{"compound": "HfTi2PtSe8", "space_group": "#10", "method": "r²SCAN+rVV10", "lattice constant a [Å]": 6.249, "lattice constant b [Å]": 3.647, "lattice constant c [Å]": 12.07, "density [g/cm³]": 6.646, "mean distance to the nearest neighbour [Å]": 2.561, "β of the conventional cell [°]": 90.50}
{"compound": "TaV2Mo3", "space_group": "#139", "method": "DFT-HSE06", "calculated band gap [eV]": 0.00}
{"compound": "Fe2MnPdNi4", "space_group": "P4/mmm", "method": "SevenNet-0 (machine-learned potential)", "volume [Å³ per atom]": 12.0}
{"compound": "V3Te2Se4", "space_group": "#8", "method": "PBEsol+DMFT", "largest lasting moment of a d shell in the paramagnet [μB]": 0.573, "largest instantaneous moment of a d shell [μB]": 1.963, "mass enhancement of the quasiparticles": 1.446}
{"compound": "Ba3SrGe2O8", "space_group": "Amm2", "system": "+1.5% shear strain between [100] and [010]", "method": "DFT-HSE06", "calculated smallest direct gap [eV]": 4.425, "energy relative to the unstrained cell [meV/atom]": 0.558, "shear stress [GPa]": 0.848}
{"compound": "MnIr2Ga4", "space_group": "#166", "method": "DFT-PBEsol", "bulk modulus [GPa]": 169}
{"compound": "Cu2MnSbS4", "space_group": "#42", "system": "parallel spin alignment", "method": "WC", "volume [Å³ per atom]": 20.3}
{"compound": "PbCdSn2Te4", "space_group": "I4/mmm", "method": "WC", "remark": "doubtful: it includes the strain energy of another functional's geometry", "formation energy [eV per atom]": -0.29}
{"compound": "PtCuF4", "space_group": "#71", "method": "DFT-PBEsol", "formation energy [eV per atom]": -1.18}
{"compound": "HfNiGa2", "space_group": "#63", "method": "SevenNet-0 (machine-learned potential)", "formation energy [eV per atom]": -0.55}
{"compound": "KTlAu2I4", "space_group": "#23", "system": "biaxial ε_∥ = -1.2%, (010) plane", "method": "DFT-HSE06", "volume [Å³ per atom]": 41.3}
{"compound": "La3AuN3", "space_group": "#123", "system": "uniaxial [100] strain of +0.75%", "method": "r²SCAN+SOC", "density of states within about 0.2 eV of the Fermi level [states/eV per atom]": 0.251, "energy relative to the unstrained cell [meV/atom]": 0.511, "uniaxial stress, positive in tension [GPa]": 1.178}
{"compound": "MnCo2Ge", "space_group": "Fm-3m", "system": "+3% biaxial strain in the (001) plane", "method": "PBEsol+SOC", "net magnetic moment [μB per atom]": 1.25, "lab value": "unstrained MnCo2Ge (Fm-3m): saturation moment per atom 1.278 μB (saturation magnetisation)"}
{"compound": "LaFe2Ga", "space_group": "P63/mmc", "method": "PET-OMat-S (machine-learned potential)", "formation energy [eV per atom]": -0.19}
{"compound": "SC16 aluminum arsenide", "method": "DFT-PBEsol", "volume [Å³ per atom]": 21.0, "lab value": "AlAs (F-43m): volume 22.67 Å³/atom (diffraction)"}
{"compound": "In4NPAs2", "space_group": "#156", "method": "DFT-r2SCAN", "formation energy [eV per atom]": -0.15}
{"compound": "C16H8N2", "space_group": "#2", "system": "under 2 GPa", "method": "DD-PBE0", "calculated smallest direct gap [eV]": 2.811}
{"compound": "CaSn2Te3", "space_group": "#164", "method": "BEEF-vdW", "hole mass (harmonic mean over directions) [m_e]": 0.159, "shear modulus (Hill average) [GPa]": 22.69, "Young's modulus (Hill average) [GPa]": 56.26, "elastic constant C11 [GPa]": 64.01, "elastic constant C12 [GPa]": 17.13}
{"compound": "Nb2Pb", "space_group": "I4/mmm", "method": "DFT-PBEsol", "elastic Debye temperature [K]": 326.2}
{"compound": "LaTaN2O", "space_group": "Fmmm", "system": "started as C2/m", "method": "DFT-HSE06", "onset of strong absorption (10 per μm) [eV]": 2.446, "reflectance at 589 nm [%]": 25.88, "refractive index at 589 nm": 3.003, "extinction coefficient at 589 nm": 0.427, "refractive index at 193 nm": 2.228, "extinction coefficient at 193 nm": 1.305}
{"compound": "Nb4GaC2As", "space_group": "P-6m2", "method": "PET-OMAD-S (machine-learned potential)", "bulk modulus [GPa]": 180}
{"compound": "YNiCu", "space_group": "#51", "system": "biaxial ε_∥ = +1%, (100) plane", "method": "DFT-r2SCAN", "density of states within about 0.2 eV of the Fermi level [states/eV per atom]": 0.609, "energy relative to the unstrained cell [meV/atom]": 1.005, "mean in-plane stress, positive in tension [GPa]": 0.876}
{"compound": "AuAg", "space_group": "#11", "system": "lattice parameters set to AuIn values", "method": "BLYP", "remark": "doubtful", "mean Fermi velocity [10⁵ m/s]": 10.53}
{"compound": "Cu2CoTiSe4", "space_group": "#121", "method": "PET-OMat-S (machine-learned potential)", "remark": "without LO-TO splitting", "highest zone-center phonon frequency [cm⁻¹]": 293}
{"compound": "Mn2SiGe", "space_group": "#4", "method": "AM05", "density of states within about 0.2 eV of the Fermi level [states/eV per atom]": 0.755, "spin polarisation near the Fermi level [%]": -32.74, "largest spin moment on one atom [μB]": 1.077}
{"compound": "Ni7Sn", "space_group": "#187", "method": "DFT-HSE06", "calculated band gap [eV]": 0.00}
{"compound": "TaIr", "space_group": "P4/nmm", "method": "DFT-PBEsol", "volume [Å³ per atom]": 16.2, "lab value": "TaIr (Pmma): volume 15.47 Å³/atom (diffraction)"}
{"compound": "ScMn6Al2Ge4", "space_group": "#187", "system": "non-spin-polarized", "method": "DFT-PBEsol", "volume [Å³ per atom]": 13.0}
{"compound": "UPb", "space_group": "#221", "method": "DFT-PBEsol", "density [g/cm³]": 14.00, "mean distance to the nearest neighbour [Å]": 3.249, "lattice constant a [Å]": 3.752, "mean distance from the Pb site to its 8 nearest neighbours [Å]": 3.249, "lab value": "UPb (body-centered tetragonal): density 13.7 g/cm³ (calculated from the unit cell, neutron diffraction)"}
{"compound": "Co4Cu5Ni", "space_group": "P2/m", "method": "PET-OMat-S (machine-learned potential)", "bulk modulus [GPa]": 170}
{"compound": "R-niobium pentoxide", "system": "biaxial ε_∥ = +1.5%, (100) plane", "method": "DFT-HSE06", "calculated band gap [eV]": 3.94, "lab value": "unstrained Nb2O5 (phase not stated): band gap 3.49 eV"}
{"compound": "C2Si3", "space_group": "#74", "system": "under 3 GPa", "method": "DFT-PBEsol", "density of states within about 0.2 eV of the Fermi level [states/eV per atom]": 0.222}